compound  space group  system  theory  remark  calculated band gap [eV]  expt.
2H-silicon  -  (10$\bar{1}$0) face, 13.3 Å layer with hydrogen surface passivation  PBE0@PBE  doubtful: differences from other cells or methods may come from unequal k-meshes, smearings or other settings  2.03  bulk Si (4-layer polytype, P63/mmc): band gap = 1.2 eV (optical transmission)
monoclinic HfSnS$_{2}$Se$_{2}$  P2/m, monoclinic  two-dimensional crystal, number of layers: 4  MS2  -  0.00  -
monoclinic hafnium oxide  P2$_{1}$/c, monoclinic  (001) face, 13.1 Å thin film  r²SCAN+D3(BJ)  -  4.27  bulk HfO2 (monoclinic, P21/c): band gap = 5.8 eV
rhombohedral ReAg$_{2}$Cl$_{6}$  R$\bar{3}$, rhombohedral  two-dimensional crystal, number of layers: 2  HSE06@PBE  -  2.47  -
Mn9InGa2  P-62m  -  PBEsol  doubtful  0.00  -
wurtzite SnC  P63mc  (11-20) surface, 8.9 Å film, hydrogen-capped  PBEsol  -  2.18  -
r-BN  R3m  sheet, 2 layers  rev-vdW-DF2  -  4.38  BN (R3m): optical gap = 6.15 eV (film, 1 layer, 4 K, deep-UV reflectance contrast)
trigonal PtCuAl$_{3}$  P3m1, trigonal  (11$\bar{2}$0) face, 6.4 Å thin film  LDA  -  0.00  -
Mg2ZnO3  Immm  -  HSE06@PBE  -  4.76  -
trigonal CdHgZn$_{2}$S$_{4}$  P3m1, trigonal  -  HSE06@PBE  -  1.81  -
CuPt-ordered InAlP$_{2}$  -  (11$\bar{2}$0) face, 6.1 Å thin film  HSE06@PBE  -  1.30  In0.5Al0.5P (zincblende random alloy, F-43m): smallest direct gap = 2.6 eV (film, low-temperature optical absorption)
rhombohedral GaAlN$_{2}$  R$\bar{3}$m, rhombohedral  -  PBE0  -  4.50  -